Calculated properties

Q: What does PBE give for orthorhombic ZrOHCl [Pmm2, No. 25] (+1.6% biaxial strain in the (001) plane, other dimensions held)?
A: The density of states within about 0.2 eV of the Fermi energy is 0.592 states/eV per atom, the average Fermi velocity is 2.087 10⁵ m/s, the strain energy is 3.778 meV atom⁻¹ and the avg. in-plane stress (+ = tension) is 2.899 GPa.

Task: estimate the PBEsol result for orthorhombic Co₂Pt₃PdSi₃ [Amm2, No. 38] (+2.25% uniaxial strain along [100], other dimensions held).
Answer: density of states within about 0.2 eV of the Fermi energy 0.709 states/eV per atom, spin polarisation of the electronic states near the Fermi level -70.37 %, maximum local spin moment 1.070 Bohr magnetons, strain energy 4.621 meV atom⁻¹ and stress along the uniaxial loading direction (positive for tension) 4.851 GPa

Q: What does PET-OMat-S (machine-learned potential) give for monoclinic TiVO₄ [P2₁/c, No. 14] (-1.6% uniaxial strain along [100])?
A: The volume per atom is 10 Å³/atom.

Task: estimate the r2SCAN result for InGaSe2 [I222] (+1.5% biaxial strain in the (001) plane).
Answer: strain energy 2.193 meV atom⁻¹ and avg. in-plane stress (+ = tension) 0.949 GPa

Task: estimate the PBEsol result for a 2D sheet of ordered MoTe₁.₅S₀.₅ (+1.2% biaxial strain in its plane) (remark: doubtful).
Answer: ionization energy 4.8 eV

Q: What does MACE-MPA-0 (machine-learned potential) give for orthorhombic SrPb [Cmcm, No. 63]?
A: The volume per atom is 37 Å³/atom.
As measured, SrPb (Cmcm) has a volume of 35.66 Å³/atom (diffraction).

Q: What does PBE give for rhombohedral SbFeO₃ [R3c, No. 161] (remark: doubtful)?
A: The hole effective mass (harmonic mean over directions) is 1.944 m_0.

Task: estimate the r2SCAN result for Pb2TiSnO6 [Pmm2] (+0.5% uniaxial strain along [100]).
Answer: volume per atom 13 Å³/atom

Task: estimate the PBEsol result for orthorhombic BiSb₃Se₂Te₄ [Imm2, No. 44].
Answer: cell parameter a 4.233 angstrom, cell parameter along the b axis 6.266 angstrom, c 22.04 angstrom, volumetric mass density 7.058 g/cm3 and average distance from each atom to its closest neighbor 3.002 angstrom

Task: estimate the PBEsol result for Ta2WRu9 [P4/mmm] (+1% biaxial strain in the (001) plane).
Answer: volume per atom 14 Å³/atom

Q: What does HSE06@PBE give for monoclinic ordered Ge₀.₂₅Si₀.₇₅O₂ [C2, No. 5] (-2.4% biaxial strain in the (001) plane)?
A: The calculated energy band gap is 6.9 eV.

Q: What does GFN1-xTB (tight binding) give for monoclinic ordered Sn₀.₅Ge₀.₅Si₂N₄ [Pm, No. 6] (+2.4% uniaxial strain along [100], other dimensions held)?
A: The me* is 1.36 m_0.